{"compound": "monoclinic SnBrI", "space_group": "C2/m", "method": "DD-RSH-CAM", "computed energy band gap [eV]": 2.93}
{"compound": "hexagonal Hf4CuGaC2", "space_group": "P-6m2", "method": "SCAN", "computed energy band gap [eV]": 0.00}
{"compound": "rhombohedral Al5P2AsSb2", "space_group": "R3m", "system": "ε_biax = -2% in the (0001) plane", "method": "HSE", "computed energy band gap [eV]": 0.67}
{"compound": "tetragonal AgAuCdGeTe4", "space_group": "I-4", "method": "LDA", "computed energy band gap [eV]": 0.00}
{"compound": "monoclinic SbGa3NAs3", "space_group": "Pm", "method": "GGA-PBEsol", "computed energy band gap [eV]": 0.00}
{"compound": "monoclinic MgZn2C3N6", "space_group": "C2/m", "method": "LDA", "computed energy band gap [eV]": 2.27}
{"compound": "tetragonal GaAl2BN4", "space_group": "I-4", "system": "ε_biax = -3% in the (001) plane", "method": "DD-RSH-CAM", "computed energy band gap [eV]": 5.24}
{"compound": "tetragonal LiCuSc2Se4", "space_group": "I-42m", "method": "r2SCAN0", "computed energy band gap [eV]": 3.50}
{"compound": "hexagonal Ru5Al3", "space_group": "P-6m2", "method": "HSEsol", "computed energy band gap [eV]": 0.00}
{"compound": "tetragonal In5P2Bi3", "space_group": "I-4m2", "method": "HSE", "computed energy band gap [eV]": 0.00}
{"compound": "hexagonal Ca4N2ClI", "space_group": "P-6m2", "system": "-3% [11-20] uniaxial strain", "method": "HSE", "computed energy band gap [eV]": 3.23}
{"compound": "tetragonal BaNb2O6 (barium metaniobate)", "space_group": "P4/mmm", "method": "TM", "computed energy band gap [eV]": 1.63, "measured": "BaNb2O6 (C2221): band gap = 3.84 eV (powder, diffuse reflectance)"}
{"compound": "monoclinic Ge2SSeTe2", "space_group": "Pm", "method": "MS-B86bl", "computed energy band gap [eV]": 0.00}
{"compound": "orthorhombic BeCd4Se3Te2", "space_group": "Imm2", "system": "at 2 GPa", "method": "r²SCAN", "computed energy band gap [eV]": 1.09}
{"compound": "orthorhombic TaIrNi", "space_group": "Imm2", "method": "SOGGA", "computed energy band gap [eV]": 0.00}
{"compound": "tetragonal AlNbO4 (aluminum orthoniobate)", "space_group": "I-4m2", "system": "ε_biax = -1% in the (001) plane", "method": "M08-HX", "computed energy band gap [eV]": 6.15}